- Y₂InH₂ [I4/mmm]: r2SCAN meta-GGA V/N 18 Å³/atom
- Cs₂NiCl₆ [Fm3̄m]: r2SCAN+rVV10 density 3.52 g/cm^3, energy relative to competing phases 3 meV per atom, cohesive energy 3.12 eV/atom
- LuYHg₂ [Fm3̄m]: r2SCAN meta-GGA density 11.24 g/cm^3, energy relative to competing phases 2 meV per atom, cohesive energy 2.89 eV/atom, Fermi-level density of states 0.62 per eV per atom
- TlSnTe₂ [R3̄m]: r2SCAN+rVV10 net magnetic moment μ 0.0 Bohr magnetons per atom
- LuAcCd₂ [Fm3̄m]: DFT (PBE) E_form -0.2 eV/atom
- BaAg₂S₂ [P3̄m1], gap: HSE06, wavelength: 589, thickness: 500: r2SCAN meta-GGA calculated Kane energy at the minimum direct band gap 2.97 eV
- NaLiCl2 [P4/mmm]: r2SCAN+rVV10, harmonic lowest zone-center optical phonon frequency from r2SCAN (imaginary modes shown as negative) 76 cm⁻¹, highest Γ-point phonon frequency without LO-TO splitting (r2SCAN) 255 cm⁻¹, minimum r2SCAN phonon frequency at cell-doubling zone-boundary points (negative if imaginary) 49 cm⁻¹, r2SCAN imaginary soft-mode frequency (most negative value, 0 if none) 0 cm⁻¹, r²SCAN maximum phonon frequency ω_max 331 cm⁻¹, ⟨ω_ph⟩ (r2SCAN) 163 cm⁻¹
- β-GaS [P6₃/mmc]: r2SCAN meta-GGA r2SCAN high-frequency relative permittivity 5.55 [measured: electronic permittivity = 7.2 (in the basal plane, at 295 K, by far-infrared transmission, on a single crystal)]
- B2 RhAl [Pm-3m]: r2SCAN meta-GGA ρ_ph(300 K) along the best-conducting direction (r2SCAN) 4.22 μΩ·cm, maximum-to-minimum directional resistivity ratio from the r²SCAN functional 1, Ziman resistivity ρ_e-ph at T = 77 K (r²SCAN) 0.48 μΩ·cm, temperature coefficient of the phonon-limited resistivity at 300 K in r2SCAN 0.391 % per K, Drude relaxation time at 300 K (r2SCAN) 46.9 fs, unscreened plasma frequency ω_p from the r²SCAN functional 4.97 eV
- WMo₂Te₆ [Cm]: DD-r2SCANH with spin-orbit coupling excess of the smallest direct bandgap over the fundamental bandgap at the DD-r2SCANH level 0.32 eV
- KAuCl₃ [I4/m]: r2SCAN+rVV10 calculated Kane energy at the minimum direct band gap 2.15 eV
- ThHgSbP [P3m1]: HSE06 hybrid DFT ε_inf 15.79, frequency of the lowest-lying optic mode at the zone centre 42 cm⁻¹, highest zone-centre phonon wavenumber with the longitudinal-optical (LO) correction 305 cm⁻¹
- lautite (CuAsS): r2SCAN meta-GGA density 4.90 g/cm^3, energy relative to competing phases -13 meV per atom, cohesive energy 3.48 eV/atom [measured: CuAsS (lautite, Pna21): density = 4.9 g/cm³]
- Rh₂Te₃ [R3̄]: r2SCAN meta-GGA E_form -0.4 eV/atom
- NaNbSe₂ [P6₃/mmc], carriers: electrons: full matrix elements in PBEsol, on HSE06's bands mobility of electrons from a full-matrix-element calculation 140 cm2/V·s
- CsNi₂P₂ [I4/mmm]: r2SCAN meta-GGA V/N 21 Å³/atom
- Pd₂Te [P4/nmm]: r2SCAN meta-GGA flat-surface solar absorptance 39 %, LSPR quality factor −ε′/ε″ (λ = 633 nm) 0.45, reflectance (633 nm) 56 %, visible light transmittance of a film 10 nm thick 39 %
- Zr2SiSb3 [P21/m]: DFT (PBEsol) V/N 22 Å³/atom
- As2PTe3I3 [P31m]: r2SCAN meta-GGA effective hole mass m_h* along the direction of largest mass 0.76 m₀, splitting between the top two valence bands at the VBM 0.70 eV, minimum energy separation to the next conduction band for states near the CBM 0.24 eV, minimum splitting between the top two valence bands near the VBM 0.46 eV, mean intralayer effective mass of holes with the r²SCAN functional 0.49 m₀
- Cs₂AgGaF₆ [R3̄m]: r2SCAN+rVV10 V/N 18 Å³/atom
- NbOBr₂ [P2]: r2SCAN+D4 E_form -1.8 eV/atom
- ordered SrHf₀.₅Zr₀.₅O₃ [P2₁/c]: r2SCAN meta-GGA density 6.52 g/cm^3, energy relative to competing phases 0 meV per atom, cohesive energy 6.89 eV/atom
- GeS2 [Cmc21], gap: HSE06, wavelength: 589, thickness: 500: r2SCAN with independent particles and HSE06's gap, where absorption reaches 1 per μm (remark: 0.41 eV above the gap) absorption onset (α = 1 μm⁻¹) 2.83 eV
- PtP₂H₂ [P2₁/c]: r2SCAN+rVV10 static dielectric constant ε_0 11
- SbTeBr [Pnma]: HSE06 hybrid DFT calculated direct gap E_g^dir 1.59 eV
- Ca₂MnCdSb₂F₂ [P4̄m2]: r2SCAN, averaged at 300 K ⟨m_h*⟩ 0.36 m₀
- YNiF7 [P312], temperature: 300: Boltzmann equation in PET-OMat (on a structure that the potential relaxed and DFT didn't) direction-averaged lattice thermal conductivity at 300 K from the phonon BTE with a machine-learning interatomic potential 2.10 W/mK, lattice thermal conductivity along the most conductive direction at 300 K from the Boltzmann transport equation with a machine-learned potential 2.50 W/mK, MLIP-BTE phonon thermal conductivity at 300 K, minimised over all directions 1.90 W/mK, κ_ph anisotropy ratio (max/min, 300 K, MLFF + BTE) 1.28, average lattice thermal conductivity without isotope scattering at 300 K from the Boltzmann transport equation with a machine-learned interatomic potential 2.10 W/mK, mean frequency-normalised phonon linewidth at 300 K from MLIP-based Boltzmann transport 5.5 %
- Y2Ir2C [Pmmm]: r2SCAN+rVV10 E_form -0.6 eV/atom
- LiRuIn₂ [Fm3̄m], compare: mixture: PBEsol against the same mixture PBEsol energy relative to the mixture of competing phases 45 meV per atom
- ReTc₅Sn₂As₁₂ [Fmm2]: r2SCAN+rVV10 E_form -0.3 eV/atom
- HF·H₂O [P3]: r2SCAN+rVV10 density 1.65 g/cm^3, energy relative to competing phases 39 meV per atom, cohesive energy 3.47 eV/atom
- RhAs₂ [P2₁/c]: r2SCAN+rVV10 calculated band gap 0.4 eV [measured: optical gap = 1.15 eV (300 K, direct)]